Computed values

In experiments on BaFe2O4 (Cmc21), the volume is 15.40 Å³/atom (diffraction). According to r2SCAN+U, orthorhombic BaFe2O4 (space group Cmc21, #36) has a volume of 15.6 Å³/atom.